How well do first-principles methods describe CsMnCl3 (R-3m)?

Volume. Calculations give 28.48 Å³/atom with r²SCAN+U, 27.94 Å³/atom with r2SCAN, 27.5 Å³/atom with r²SCAN+U+rVV10, 26.96 Å³/atom with r²SCAN+rVV10 and 28.88 Å³/atom with PBE. Measurements give 27.94 Å³/atom (diffraction).

Density. Calculations give 3.43 g/cm³ with r²SCAN+U, 3.5 g/cm³ with r2SCAN, 3.55 g/cm³ with r²SCAN+U+rVV10, 3.38 g/cm³ with PBE and 3.62 g/cm³ with r²SCAN+rVV10. In the lab it is 3.48 g/cm³ (CsMnCl3 I (rhombohedral, 9-layer), immersion) and 3.49 g/cm³ (CsMnCl3 I (rhombohedral, 9-layer), X-ray density).

Curie-Weiss temperature. Calculations give -115 K with r²SCAN+U+rVV10. Experiment gives -145 K (trigonal).

Néel temperature. Calculations give 57 K with r²SCAN+U+rVV10. Experiment gives 69 K (I, EPR and antiferromagnetic resonance).

Formation energy. Calculations give -2.03 eV/atom with r²SCAN+rVV10, -1.539 eV/atom with PBE, -1.962 eV/atom with r2SCAN, -1.982 eV/atom with r²SCAN+U+rVV10 and -1.964 eV/atom with r²SCAN+U. In the lab it is -228.8 kcal/mol, or -1.984 eV/atom (formation enthalpy, CsMnCl3-I, rhombohedral, 298 K, solution calorimetry).